Calculated properties

According to GGA-PBEsol, cubic Sr2MgMoO6 has a calculated E_gap of 1.99 eV. Experimentally, Sr2MgMoO6 (I4/m) has a band gap of 2.7 eV (powder, diffuse reflectance).

At the PET-OMat-S (machine-learned potential) level, MnCoNi6 (P4/mmm) shows a modulus of rigidity (Hill average) of 90.98 GPa, a Hill-averaged Young's modulus of 233.8 GPa, a C11 of 253.1 GPa, a C12 of 144.5 GPa, a C13 of 145.3 GPa and a C33 of 251.8 GPa.